Calculated properties

According to r²SCAN+U, the (211) surface of tetragonal MnNiCuO₄ (P4₃22) (remark: may be polar) has a γ_surf of 1.40 J m-2.

At the r²SCAN level, FeNb2O6 (Pbcn) shows an average volume per atom of 11.4 Å3/atom. Measurements on FeNb2O6 (Pbcn) find a volume of 11.47 Å³/atom (diffraction).

At the r²SCAN+rVV10 level, monoclinic OsSn₇Ag₃₂Se₃₂ (Cm) shows an average volume per atom of 24.1 Å3/atom.

At the r²SCAN+rVV10 level, tetragonal Zr₃As (P4₂/n) shows an average volume per atom of 20.6 Å3/atom.

At the r²SCAN+rVV10 level, orthorhombic Nd₃GeTe₂ (Fddd) shows a density of 6.86 g/cc, an energy relative to competing phases of -24 meV/atom and a DOS at the Fermi level of 0.35 per eV per atom.

At the r²SCAN level, orthorhombic GeSCl₂ (Pnna) shows an average volume per atom of 30.7 Å3/atom.

At the r²SCAN level, orthorhombic ZnMn₂N (Cmcm) shows an average volume per atom of 11.7 Å3/atom.

At the r²SCAN+U level, α-divanadium pentoxide (Pmmn) shows a density of 3.38 g/cc. When it is measured, the density is 3.36 g/cm³ (orthorhombic).

According to r²SCAN+rVV10, In2CrTe4 (P-3m1) has an average volume per atom of 32.9 Å3/atom.

At the r²SCAN, without spin-orbit coupling, over all directions level, cubic In₄GeS₄ (Pa3̄) shows an electron effective mass of 0.18 m_e.

At the r²SCAN+rVV10 level, Li2CdSb (Fm-3m) shows a density of 5.41 g/cc, an energy relative to competing phases of 102 meV/atom, a cohesion energy of 2.27 eV/atom and a DOS at the Fermi level of 0.23 per eV per atom.

According to r²SCAN+rVV10, Y4Mg3Sn (R-3m) has a density of 4.26 g/cc, an energy relative to competing phases of 44 meV/atom, a cohesion energy of 3.61 eV/atom and a DOS at the Fermi level of 0.65 per eV per atom.

At the r²SCAN level, the (110) surface of cubic Ru₄Cu₃O₁₂ (Im3̄) shows a γ_surf of 1.40 J m-2.

According to r²SCAN, rhombohedral ordered ZnTe₀.₂₅Se₀.₇₅ (R3m) has a theoretical smallest valence-to-conduction band separation at the same k-point of 1.01 eV.

At the r²SCAN level, C15 Ir₂Y shows a density of 14.68 g/cc, a cohesion energy of 7.00 eV/atom and a DOS at the Fermi level of 0.523 per eV per atom.

According to HSE, orthorhombic thallic fluoride (Pnma) has a theoretical E_g of 3.31 eV.